r2SCAN predicts that Sr14(O2)15 (P-1) has a volume per atom of 15 A^3/atom.
r2SCAN+U gives Mn2TiO2F4 (P42nm) a net spin moment of 0.0 Bohr magnetons per atom.
r2SCAN gives neptunium(V) fluoride (I4/m) a max. atomic moment of 1.74 μ_B and a μ0M of 0.00 T.
r2SCAN predicts that TcCoSi (Pnma) has a volume per atom of 12 A^3/atom.
r2SCAN+U gives ScCr2F7 (C2/m) a computed bandgap energy of 3.0 eV.
r2SCAN+rVV10 gives rubidium hexafluoronickelate(IV) (Fm-3m) a volume per atom of 16 A^3/atom. As measured, Rb2NiF6 (Fm-3m) has a volume of 16.83 Å³/atom (diffraction).
PBE gives MgGa2SiN4 (Pc) a volume per atom of 11 A^3/atom.
r2SCAN gives LaRh2Be2 (I4/mmm) (no spin) a volume per atom of 16 A^3/atom.
r2SCAN predicts that LiLa2FeO6 (R-3) has a max. atomic moment of 2.37 μ_B, a μ0M of 0.00 T and an energetic preference for ferromagnetism over the lowest-lying alternative ordering of -12.1 meV per magnetic atom.
PET-MAD, harmonic (on a structure that the potential relaxed and DFT didn't) predicts that (H3O)Cl·H2O (Pm) has a lowest zone-center optical phonon frequency (MLIP, imaginary shown as negative) of 106 cm^-1, a maximum phonon frequency at Γ from a machine-learned interatomic potential (no NAC) of 3431 cm^-1, a lowest phonon frequency at cell-doubling wavevectors from a machine-learning potential (negative if imaginary) of 30 cm^-1, a largest imaginary phonon frequency from a machine-learning potential (given as negative, 0 if none) of 0 cm^-1, a phonon ω_max (MLIP) of 3481 cm^-1 and a first moment of the normalised phonon DOS from a machine-learned potential of 1099 cm^-1.
PBE predicts that La3B2N4 (Immm) has a mass density of 6.37 g/cm³, an energy relative to competing phases of -19 meV/atom, a cohesive energy (E_coh) of 6.45 eV atom⁻¹ and a N(EF) of 0.13 per eV per atom. When it is measured, the density is 6.43 g/cm³ (orthorhombic, single crystal, calculated from X-ray cell, X-ray diffraction).
r2SCAN+U gives cubic double perovskite Sr2CrOsO6 a formation energy per atom of -2.5 eV atom⁻¹.